We ran DFT (r2SCAN) on hexagonal YRbTe₂ (space group No. 194) and found that its cell length a is 4.514 angstrom, its c lattice constant is 17.06 angstrom, its ρ_calc is 4.738 g cm⁻³ and its mean nearest-neighbor separation is 3.249 angstrom. When it is measured, a = 4.43, c = 17.29 Å.

When monoclinic Zn₂SrCl₄F₂ (space group No. 12) is calculated with SevenNet-0+D3(BJ) (machine-learned potential), the heat of formation is -2.02 eV per atom.